Calculated properties

| Crystal | Symmetry | Case | Method | Remark | Result | measured |
|---|---|---|---|---|---|---|
| zinc-blende cadmium telluride | #216 | +1.6% uniaxial strain along [110], other dimensions held | DD-RSH-CAM+SOC | - | computed band gap 1.42 eV | unstrained CdTe (F-43m): band gap 1.44 eV |
| CuPt-ordered Ga2PAs | R3m | - | PBEsol | without LO-TO splitting | highest zone-center phonon 350 cm⁻¹ | - |
| NiTi | #11 | - | LDA | - | volume 12.8 Å³ per atom | volume 13.69 Å³/atom (diffraction) |
| TaAu | #65 | - | PBEsol | - | volume 17.0 Å³ per atom | - |
| AuCu₆Zn | #123 | - | MACE-MPA-0 (machine-learned potential) | - | elastic constant C44 70.45 GPa; Poisson's ratio (Hill average) 0.352; longitudinal speed of sound in a polycrystal 4.244 km/s; transverse speed of sound in a polycrystal 2.029 km/s; elastic Debye temperature 288.4 K | - |
| TiRuCu2 | P4/mmm | - | r2SCAN | - | formation energy -0.27 eV per atom | - |
| Li2CuPS4 | I-4 | - | optB88-vdW | - | hole mass (harmonic mean over directions) 1.307 m_e | - |
| YScPt₄Zn₆ | #71 | - | r2SCAN+SOC | doubtful: it includes the strain energy of another functional's geometry | formation energy -0.74 eV per atom | - |
| SrMg2Sn2 | I4/mmm | - | HSE06 | - | formation energy -0.48 eV per atom | - |
| tausonite (strontium titanate) | - | +3.38% shear strain between [110] and [001] | r2SCAN | without LO-TO splitting | highest zone-center phonon 550 cm⁻¹ | unstrained SrTiO3 (cubic perovskite, Pm-3m): highest zone-centre phonon 546 cm⁻¹ (earlier experimental reports) |
| BaPdGe₃ | #107 | - | r2SCAN | - | computed band gap 0.00 eV | - |
| ThCr2Si2-type BaRh₂As₂ | - | - | PBEsol | without LO-TO splitting | highest zone-center phonon 254 cm⁻¹ | - |
| InGaAl2Sb4 | Pmm2 | - | r2SCAN | - | electron effective mass 0.14 electron masses | - |
| ordered Na₀.₅Li₀.₅O | #194 | - | r2SCAN | - | hole mass (harmonic mean over directions) 1.591 m_e | - |
| Fr2RbH3 | I4/mmm | - | r2SCAN | without LO-TO splitting | highest zone-center phonon 634 cm⁻¹ | - |
| MgNi2Cu3 | P6/mmm | - | r2SCAN+rVV10 | - | density of states within about 0.2 eV of the Fermi level 0.483 states/eV per atom | - |
| zirconia | #137 | +2% biaxial strain in the (100) plane, other dimensions held | evGW0@PBEsol | - | computed smallest direct gap 6.013 eV | ZrO2 (tetragonal, P42/nmc): smallest direct gap 5.87 eV (film, nanostructure, 5 nm layers in Al2O3 nanolaminate, Al2O3 absorption subtracted, optical transmission and reflection) |
| BiFeB₂O₆ | #148 | - | PBEsol | not the ground state | elastic constant C33 163.5 GPa; elastic constant C44 58.97 GPa; largest spin moment on one atom 3.958 μB; Poisson's ratio (Hill average) 0.322; longitudinal speed of sound in a polycrystal 6.310 km/s; transverse speed of sound in a polycrystal 3.236 km/s | - |
| CoPt₃Ni₄ | #123 | - | TASK | - | density of states within about 0.2 eV of the Fermi level 1.107 states/eV per atom; spin polarisation near the Fermi level -70.73 %; largest spin moment on one atom 2.071 μB | - |
| BeZnSe₂ | #26 | - | PBEsol | - | volume 19.5 Å³ per atom | - |
| PbSi3CGe3 | R3m | - | r2SCAN | - | lattice constant a 3.879 Å; lattice constant c 37.98 Å; density 5.247 g/cm³; mean distance to the nearest neighbour 2.255 Å | - |
| rock-salt HfN | Fm-3m | +1.8% shear strain between [110] and [001] | HSE06 | without LO-TO splitting | highest zone-center phonon 510 cm⁻¹ | - |
| rock-salt CaO | Fm-3m | -3% biaxial strain in the (111) plane | AM05 | - | energy relative to the unstrained cell 19.54 meV/atom; mean in-plane stress, positive in tension -7.985 GPa | - |
| Sc₃Zr | #123 | - | PBEsol | - | volume 23.1 Å³ per atom | - |
| LaZr3N4 | Pm-3m | - | PBEsol | - | bulk modulus 221 GPa | - |
| W₅NbAl₂ | #115 | - | PBEsol | - | bulk modulus 252 GPa | - |
| HfTiNbN3 | I4mm | - | SevenNet-0 (machine-learned potential) | - | volume 11.0 Å³ per atom | - |
| Ca₂AgSn | #225 | - | LDA | - | density of states within about 0.2 eV of the Fermi level 0.442 states/eV per atom; mean Fermi velocity 5.765 10⁵ m/s | - |
| cesium hexafluoroosmate(V) | #166 | - | r2SCAN | - | lowest optical phonon at the zone centre (negative if imaginary) -37.87 cm⁻¹ | - |
| PbSn3Se4 | Cmmm | - | LAK | - | volume 29.9 Å³ per atom | - |
| solid hydrogen peroxide (HO) | #92 | +2.4% biaxial strain in the (110) plane | PET-OMat-S+D3(BJ) (machine-learned potential) | - | lowest optical phonon at the zone centre (negative if imaginary) 89.94 cm⁻¹ | - |
| La2MnCoSi6 | Amm2 | -2.25% biaxial strain in the (001) plane | r2SCAN+SOC | - | volume 16.6 Å³ per atom | - |